{"compound": "CsRb2TlSe2", "space_group": "P21/m", "method": "HSE06", "computed energy band gap [eV]": 2.41}
{"compound": "Hg2SnSe4", "space_group": "P-42m", "method": "r2SCAN+rVV10", "rigidity modulus [GPa]": 13.5, "Young's modulus [GPa]": 35.9}
{"compound": "NaIrIn4", "space_group": "Fmmm", "system": "no spin", "method": "r2SCAN", "density [g cm⁻³]": 7.89, "cohesive energy of the solid [eV/atom]": 3.16, "electronic density of states at the Fermi level N(EF) [per eV per atom]": 0.388}
{"compound": "Mg3Au", "space_group": "Pmmn", "method": "r2SCAN", "density [g cm⁻³]": 5.93, "E_hull (compound itself excluded from the hull) [meV/atom]": 68, "cohesive energy of the solid [eV/atom]": 2.51, "electronic density of states at the Fermi level N(EF) [per eV per atom]": 0.31}
{"compound": "CaNiO3", "space_group": "P63/mmc", "method": "r2SCAN+U", "computed smallest direct band-gap energy Eg,dir [eV]": 1.92}
{"compound": "LaBi2Te2F2", "space_group": "R-3m", "method": "r2SCAN+rVV10", "atomic volume [Å³ per atom]": 26.4}
{"compound": "Cs3TaTe4", "space_group": "R3c", "method": "PBE", "formation energy [eV/atom]": -0.84}
{"compound": "SiBr4", "space_group": "P21/c", "method": "r2SCAN+D4", "magnetic moment [μB per atom]": 0.00}
{"compound": "Ba2CdO3", "space_group": "Cmcm", "method": "r2SCAN+rVV10", "density [g cm⁻³]": 6.53, "E_hull (compound itself excluded from the hull) [meV/atom]": 118, "cohesive energy of the solid [eV/atom]": 4.63}
{"compound": "BaBeGe2S6", "space_group": "P1", "system": "pair: Be Ge", "method": "a learned potential", "minimum MLIP antisite pair formation energy (cells relaxed with the MLIP, not with DFT) [eV]": 0.67, "machine-learned potential energy difference, lowest competing ordering minus the given structure, in cells relaxed by that potential and not by DFT (smallest cells, or any size if clearly below that structure) [meV/atom]": 0.0}
{"compound": "Cr3OsH2", "space_group": "P-6m2", "method": "PBE", "formation energy [eV/atom]": 0.03}
{"compound": "Zr3Si2O4", "space_group": "I4/mmm", "method": "PBE", "formation energy [eV/atom]": -2.31}
{"compound": "CsVF3", "space_group": "R-3m", "method": "r2SCAN+rVV10", "magnetic moment [μB per atom]": 0.00}
{"compound": "ordered Rb0.2K0.8Cl", "space_group": "P4/m", "method": "r2SCAN+rVV10", "magnetic moment [μB per atom]": 0.00}
{"compound": "SrIn2P2", "space_group": "P63/mmc", "method": "HSE06", "computed energy band gap [eV]": 0.97}
{"compound": "GdBO3", "space_group": "P21/m", "method": "r2SCAN+rVV10", "remark": "the magnetic order is undecided", "magnetic moment [μB per atom]": 0.00, "experimental value": "GdBO3 (C2/c): saturation moment per atom = 1.32 μB (powder, 2 K, magnetisation saturated in 9 T)"}
{"compound": "K2SrHfO4", "space_group": "P2/c", "method": "r2SCAN", "magnetic moment [μB per atom]": 0.00}
{"compound": "CdMnWI7", "space_group": "C2/m", "method": "r2SCAN+U+rVV10", "computed smallest direct band-gap energy Eg,dir [eV]": 2.47}
{"compound": "NaTaWS4", "space_group": "P2/m", "system": "no spin", "method": "r2SCAN", "density [g cm⁻³]": 6.66, "cohesive energy of the solid [eV/atom]": 5.25}
{"compound": "Li2AgAs", "space_group": "P63/mmc", "method": "PBE", "formation energy [eV/atom]": -0.50}
{"compound": "ThCr2Si2-type LaNi2As2", "method": "r2SCAN", "atomic volume [Å³ per atom]": 17.4}
{"compound": "LiZrPtZn", "space_group": "F-43m", "method": "r2SCAN", "density [g cm⁻³]": 9.40, "cohesive energy of the solid [eV/atom]": 4.27, "electronic density of states at the Fermi level N(EF) [per eV per atom]": 0.623}
{"compound": "Ca2HfO4", "space_group": "Pbam", "method": "r2SCAN+rVV10", "density [g cm⁻³]": 5.90, "E_hull (compound itself excluded from the hull) [meV/atom]": 4, "cohesive energy of the solid [eV/atom]": 6.80}
{"compound": "NiTiN", "space_group": "P4/nmm", "method": "r2SCAN", "formation energy [eV/atom]": -1.17}